Computed values

Cu(NO3)2 (P2_1/c) was studied in r2SCAN+rVV10, where its average volume per atom equals 12 A^3/atom. Experiment gives Cu(NO3)2 (Pmn21) a volume of 12.92 Å³/atom (diffraction).
CsNO3 (R3m) was studied in r2SCAN+rVV10, where its G equals 6 GPa and its elastic modulus (E) equals 16 GPa.
Zn3Be12GeSe16 (I-43m) was studied in r2SCANh, where its average volume per atom equals 19 A^3/atom.
Within a learned potential, on slabs that it relaxed and DFT didn't, Lu2Sn2O7 (Fd-3m) is found to have a ⟨γ⟩_Wulff (MLIP-relaxed slabs, not DFT-relaxed) of 1.60 J/m2, a surface area share of the dominant form in the equilibrium morphology (slabs relaxed by ML potential, not DFT) of 94 %, an equilibrium morphology flatness from MLFF-optimised slabs without DFT re-optimisation of 1, an equilibrium crystal shape (ECS) elongation from MLFF-relaxed slabs without DFT relaxation of 1 and a Wulff shape sphericity (MLIP-relaxed slabs, no DFT relaxation) of 0.91.